α-silicon nitride, +2.25% shear strain between [0001] and [11-20] by r2SCAN meta-GGA => ΔE vs. the undeformed cell 2.262 meV/atom, shear stress τ 3.089 GPa
CaAs2O6 (P-31m) by DFT-LDA => average ε_∞ 3.563, zero-frequency electronic refractive index (directional average) 1.888, birefringence (n_e − n_o) -0.178; vs observed: refractive index = 1.635 (at 589 nm, greatest principal value)
Ba3Lu4O9 (R32) by DFT-LDA => directional harmonic mean hole mass ⟨1/m_h*⟩⁻¹ 0.938 mₑ
copper molybdate-III (P-1), -1.5% biaxial strain in the (010) plane by PET-OMat-S (machine-learned potential) (remark: not the ground state) => volume 12 A^3/atom; vs observed: unstrained CuMoO4 (P-1): volume = 11.13 Å³/atom (diffraction)
trititanium aluminide (Ti3Al) (Pm-3m), on the lattice of Ti3In by DFT-LDA => electronic density of states near the Fermi level (within about 0.2 eV) 1.028 states/eV per atom
Ca2HfZrP4 (P2/m) by HSE06 hybrid DFT => volume 21 A^3/atom
Hf4AlPC2 (P-6m2), on the lattice of Hf4InPC2 by r2SCAN meta-GGA (remark: without LO-TO splitting) => highest-frequency Γ mode without LO–TO splitting 535 1/cm
Ca3PdAg2 (P4/mmm) by DFT (PBEsol) => C44 25.93 GPa, ħω_p (directional average) 5.425 eV, free-carrier plasma energy in the ab plane 5.496 eV, intraband plasma energy for polarisation parallel to the c axis 5.279 eV, ρ × λ (directional average) 12.63 10⁻¹⁶ Ω m², ρ_0λ within the basal plane 12.17 10⁻¹⁶ Ω m²
Zn4InGaO7 (P63/mmc), -3.6% biaxial strain in the (11-20) plane, other dimensions held by DFT (PBEsol) (remark: doubtful) => average ε_∞ 4.567, zero-frequency electronic refractive index (directional average) 2.137
Ga2AlPAs2 (I-4m2), -0.8% biaxial strain in the (001) plane by r2SCAN meta-GGA => volume 22 A^3/atom
Sr3BaO4 (Pm-3m) by DFT (PBEsol) => heat of formation -2.7 eV atom⁻¹
Ti2Ni5Pd (C222) by DFT (PBEsol) (remark: doubtful: it relaxed to a cell whose proportions differ from the given one's by over 8%) => calculated E_gap 0.0 eV
Ba2CuAuO4 (C2/m) by SevenNet-l3i5 (machine-learned potential) => G_H 21.35 GPa, polycrystalline Young's modulus (Hill) 58.32 GPa, Voigt-Reuss-Hill Poisson ratio ν_VRH 0.366, isotropic aggregate V_P 3.835 km s⁻¹, transverse wave speed c_T in a polycrystalline solid 1.765 km s⁻¹, Debye temperature (elastic) 225.3 K
LaLu2Cu (P4mm) by SevenNet-l3i5 (machine-learned potential) => C44 15.42 GPa, Voigt-Reuss-Hill Poisson ratio ν_VRH 0.344, isotropic aggregate V_P 2.888 km s⁻¹, transverse wave speed c_T in a polycrystalline solid 1.407 km s⁻¹, Debye temperature (elastic) 156.8 K
MgRuAl (Pmmm) by HSE06 hybrid DFT => lowest Γ-point phonon frequency excluding acoustic modes (imaginary reported as negative) 152.9 1/cm
SrCaN4 (C2) by MACE-MPA-0 (machine-learned potential) => heat of formation -0.6 eV atom⁻¹